First-principles data

With PBE+U, we obtain for monoclinic TlMn3Fe4O12 (C2/m, No. 12) a net magnetization of 0.20 μB/atom.

Calculations on orthorhombic MgZnO2 (Pmn21, No. 31) (-2.4% uniaxial strain along [001], other dimensions held) with GGA-PBE (remark: without LO-TO splitting) yield a top zone-centre optical mode of 616 cm^-1.

With GGA-PBEsol, we obtain for orthorhombic FeCoPtNi (Pmmm, No. 47) (+1.6% uniaxial strain along [001], other dimensions held) an electronic DOS in a window of about ±0.2 eV centered on the Fermi energy of 0.732 states/eV per atom, a near-EF spin polarization of -48.11 %, a largest local spin magnetic moment μ_spin of 2.903 μ_B and a total energy per atom referenced to zero strain of 2.823 meV atom⁻¹.

Calculations on tetragonal CoNiAl2 (P4/mmm, No. 123) (at 1.5 GPa) with PET-OMAD-S (machine-learned potential) yield a lowest optical phonon frequency at Γ (imaginary shown as negative) of 184.4 cm^-1.

Calculations on orthorhombic Hf2SnGeO8 (Immm, No. 71) (+0.5% biaxial strain in the (100) plane) with PET-OMAD-S+D3(BJ) (machine-learned potential) yield a cell volume per atom of 11.5 A^3/atom.

With GGA-PBE, we obtain for hexagonal SiC (P63/mmc, No. 194) an electronic DOS in a window of about ±0.2 eV centered on the Fermi energy of 0.115 states/eV per atom and a total energy with respect to the R3m structure of 783.8 meV atom⁻¹.

With DFT-LDA, we obtain for tetragonal ZrAl3 (at 15 GPa) an electronic DOS in a window of about ±0.2 eV centered on the Fermi energy of 0.252 states/eV per atom.

Calculations on W3MoO12 (I4mm) (-1.5% biaxial strain in the (100) plane) with GGA-PBEsol yield a cell volume per atom of 13.6 A^3/atom.

Calculations on hexagonal Nd3NiB3C3 (P63/m, No. 176) with GGA-PBE yield a formation energy from the elements of -0.01 eV per atom.

With GGA-PBE, we obtain for monoclinic WMoO5 (C2/m, No. 12) (C2/m order with 71% unlike pairs) (remark: doubtful: it includes the strain energy of another functional's geometry) a relative energy E_rel (reference: Amm2 ordering) of -0.172 meV atom⁻¹.

With WC, we obtain for cubic Al2PAs (F-43m, No. 216) (remark: doubtful: it includes the strain energy of another functional's geometry) a formation energy from the elements of -0.53 eV per atom.

With GGA-PBEsol, we obtain for cubic RbLiTa2O6 (Fm-3m, No. 225) a Voigt–Reuss–Hill shear modulus of 122.5 GPa, a Hill Young's modulus EH of 306.4 GPa, an elastic constant C11 of 454.4 GPa, an elastic constant C12 of 80.70 GPa and an elastic constant C44 of 91.70 GPa.

With rev-vdW-DF2, we obtain for orthorhombic GeF2 (P212121, No. 19) (-3% biaxial strain in the (100) plane) a hole effective mass (harmonic mean over directions) of 2.211 m0, a total energy per atom referenced to zero strain of 2.404 meV atom⁻¹ and an average in-plane stress (σxx + σyy)/2 (tensile > 0) of -0.710 GPa.

With r²SCAN, we obtain for Sr6Cr5PtO18 (P3m1) a net magnetization of 0.03 μB/atom.

Calculations on orthorhombic YLiS2O8 (Amm2, No. 38) (at 5 GPa) with PET-OMat-S+D3(BJ) (machine-learned potential) yield a cell volume per atom of 11.1 A^3/atom.

When FeSb2S4 (Pnma) at ambient pressure is measured, the volume is 21.77 Å³/atom (diffraction). Calculations on berthierite (FeSb2S4) (Pnma) (at 4 GPa) with PET-OMAD-S (machine-learned potential) yield a cell volume per atom of 17.9 A^3/atom.

With PET-OMat-S (machine-learned potential), we obtain for SnWO5 (Amm2) a cell volume per atom of 14.6 A^3/atom.

Calculations on a freestanding sheet of HfSnTe2Se2 with GGA-PBEsol yield an electronic DOS in a window of about ±0.2 eV centered on the Fermi energy of 0.241 states/eV per atom.

With GGA-PBE, we obtain for Cs2ZrI6 (Fm-3m) (remark: doubtful) a hole effective mass (harmonic mean over directions) of 0.938 m0.

With DFT-LDA, we obtain for cubic YP (Fm-3m, No. 225) a bulk modulus B of 97 GPa.

In experiments on Li2MgMn3O8 (cation-ordered cubic spinel, P4332), the ordered moment is 3 μB (powder, for Mn, 1.8 K, SQUID magnetisation isotherm up to 7 T). With LDA+U, we obtain for rhombohedral Li2MgMn3O8 (R-3m, No. 166) a largest local spin magnetic moment μ_spin of 3.077 μ_B.

With Tersoff (force field), we obtain for monoclinic GeSi7 (Pm, No. 6) (+1.5% shear strain between [010] and [100]) a total energy per atom referenced to zero strain of 0.670 meV atom⁻¹ and a shear stress of 0.700 GPa.

Experiment gives unstrained SrTiO3 (Pm-3m) a band gap of 3.2 eV (powder, photoelectrochemical photocurrent spectrum). With GGA-PBEsol, we obtain for cubic SrTiO3 (Pm-3m) (-1% biaxial strain in the (111) plane) a calculated VBM–CBM gap of 1.80 eV.

With GFN1-xTB (tight binding), we obtain for CGeSi6 (P3m1) a cell volume per atom of 19.5 A^3/atom.